DFT results

| Compound | Space group | Case | Functional | Remark | Result | lab value |
|---|---|---|---|---|---|---|
| Ta3NbRu4 | I4/mmm | - | PET-MAD-S 1.6 (machine-learned potential) | - | shear modulus (Hill average) 50.08 GPa; Young's modulus (Hill average) 138.7 GPa; elastic constant C11 261.0 GPa; elastic constant C12 176.4 GPa; elastic constant C13 169.7 GPa; elastic constant C33 247.7 GPa | - |
| HfZr2PdNi3Sb4 | Pm, no. 6 | (001)-plane biaxial strain: +1.6%, cell clamped out of plane | r²SCAN | - | mean distance to the nearest neighbour 2.614 Å; shortest distance from Hf to its first shell of neighbours 2.693 Å; longest distance from Hf to its first shell of neighbours 3.322 Å | - |
| LaY4 | R-3m | - | r²SCAN | - | lattice constant a 3.642 Å; lattice constant c 44.30 Å; density 4.842 g/cm³; mean distance to the nearest neighbour 3.597 Å; shortest distance from Y to another atom 3.586 Å | - |
| IrAsO2F6 | Cmmm, no. 65 | - | LDA | doubtful: it includes the strain energy of another functional's geometry | formation energy -1.35 eV/atom | - |
| Co2ZnSn4 | R-3m, no. 166 | - | HSE06 | doubtful: it includes the strain energy of another functional's geometry | formation energy 0.10 eV/atom | - |
| WRu4 | I4/m | - | HSE06 | - | lowest optical phonon at the zone centre (negative if imaginary) 118.0 cm⁻¹ | - |
| Ti2WAl2 | C2/m | +2.4% biaxial strain in the (001) plane, other dimensions held | rMS-RPBEl | - | density of states within about 0.2 eV of the Fermi level 0.750 states/eV per atom | - |
| SrMg2Pt | Cmcm, no. 63 | - | BEEF-vdW | - | computed band gap 0.00 eV | - |
| TlInF6 | R-3 | on the lattice of BiInF6 | LDA | - | shear modulus (Hill average) 18.95 GPa; Young's modulus (Hill average) 50.14 GPa; elastic constant C11 62.58 GPa; elastic constant C12 32.45 GPa; elastic constant C13 40.22 GPa | - |
| CsCrSb2S7 | C2, no. 5 | ++− spin pattern | LDA | - | magnetic moment 0.09 μB/atom | - |
| Ni3Sb2 | Ibam | - | r²SCAN | - | density 8.862 g/cm³; mean distance to the nearest neighbour 2.498 Å; lattice constant a 6.128 Å; lattice constant b 10.40 Å; lattice constant c 4.936 Å; mean distance from the Ni site to its 10 nearest neighbours 2.677 Å | - |
| Ba2CoKN | P4/mmm, no. 123 | - | GGA-PBEsol | - | computed band gap 0.00 eV | - |
| MnAgCu2 | R-3m | - | GGA-PBEsol | - | volume 13.3 Å³/atom | - |
| Ba6SnO8 | Fm-3m, no. 225 | -1.5% isotropic strain within the (001) plane | r²SCAN | doubtful: two programs disagree under PBEsol | energy relative to the unstrained cell 4.964 meV/atom | - |
| CuGaSnSe4 | I-4, no. 82 | (001)-plane biaxial strain: +2%, cell clamped out of plane | PET-OMat-S (machine-learned potential) | - | energy relative to the unstrained cell 4.064 meV/atom; mean in-plane stress, positive in tension 1.202 GPa | - |
| La4Ir3Ge | Pmm2, no. 25 | under 1.5 GPa pressure | r²SCAN | - | computed band gap 0.00 eV | - |
| Sn2Zn3S3Se2 | R3m, no. 160 | - | vdW-DF-cx | - | density of states within about 0.2 eV of the Fermi level 0.143 states/eV per atom | - |
| SrPbO2 | P-3m1, no. 164 | - | HSE06 | - | volume 17.2 Å³/atom | - |
| AgCrTe2 | Cm, no. 8 | - | r²SCAN | not the ground state | formation energy -0.29 eV/atom | - |
| Pd5CuP | P4/mmm | - | PBEsol+DMFT | - | largest lasting moment of a d shell in the paramagnet 0.017 μB; largest instantaneous moment of a d shell 0.704 μB; mass enhancement of the quasiparticles 1.022 | - |
| TiNbNiSi3 | Amm2, no. 38 | - | GGA-PBEsol | - | density of states within about 0.2 eV of the Fermi level 0.615 states/eV per atom | - |
| AlInCr2O8 | P-3m1 | - | GGA-PBEsol | - | volume 14.3 Å³/atom | - |
| TiB | I4_1/amd, no. 141 | - | HISS | - | computed band gap 0.00 eV | TiB (Pnma): band gap = 0 eV (a metal, no gap) |
| rock-salt GeTe | - | under 2 GPa pressure | optB86b-vdW | - | volume 26.0 Å³/atom | GeTe (Fm-3m) at ambient pressure: volume = 27.27 Å³/atom (diffraction) |
| CH7In3O | P-1 | - | HSE06+D3(BJ) | - | computed band gap 2.35 eV | - |
| InTe2 | P-3m1 | +1% biaxial strain in the (10-10) plane | MACE-MPA-0 (machine-learned potential) | doubtful: this method may have relaxed the cell to another structure than the given one | energy relative to the unstrained cell -2.724 meV/atom; mean in-plane stress, positive in tension -0.137 GPa | - |
| TeAsI | Cm, no. 8 | ordering with Pm symmetry, 50% of pairs unlike | MS1 | - | computed band gap 1.16 eV | - |
| Y4SiPTe2 | Imma, no. 74 | - | r²SCAN | - | elastic Debye temperature 330.3 K | - |
| TiCu2Zn | P4/mmm | - | HSE06 | - | density of states within about 0.2 eV of the Fermi level 0.656 states/eV per atom; mean Fermi velocity 5.091 10⁵ m/s | - |
| Ti8Ni | I4/mmm, no. 139 | - | MACE-MPA-0 (machine-learned potential) | without LO-TO splitting | highest zone-center phonon 207 cm-1 | - |
| CaAuF5 | P-1, no. 2 | - | HSE06 | - | computed band gap 4.80 eV | - |
| VCrCo6 | P-6m2 | - | LDA (VWN) | - | density of states within about 0.2 eV of the Fermi level 0.975 states/eV per atom | - |